Simulation summary

CaCuP (space group P63/mmc), under biaxial strain of -1% in the (0001) plane
functional: r²SCAN
lattice parameter a: 3.974 angstrom
lattice constant c: 7.960 angstrom
mass density: 4.106 g/cc
⟨dNN⟩: 2.542 angstrom
shortest center-to-vertex distance in the Ca coordination polyhedron: 3.037 angstrom
largest Ca–ligand distance in the first coordination shell: 3.037 angstrom
measured: unstrained CaCuP (P63/mmc): a = 4.055 Å (X-ray diffraction)